Calculations on delafossite-type CuN2Nb with G0W0 for the filled bands (from r2SCAN, with r2SCAN's spin-orbit coupling) yield a computed band gap by G0W0 of 0.42 eV, a width of the top group of valence bands by G0W0 of 7.59 eV and a computed excess of G0W0's gap over the width of the top valence bands of -7.17 eV. In experiments on it, the optical gap is 1.3 eV (optical absorption onset).
Calculations on phenacite-type trigermanium tetranitride with G₀W₀@r2SCAN yield a computed band gap by G0W0 of 4.01 eV.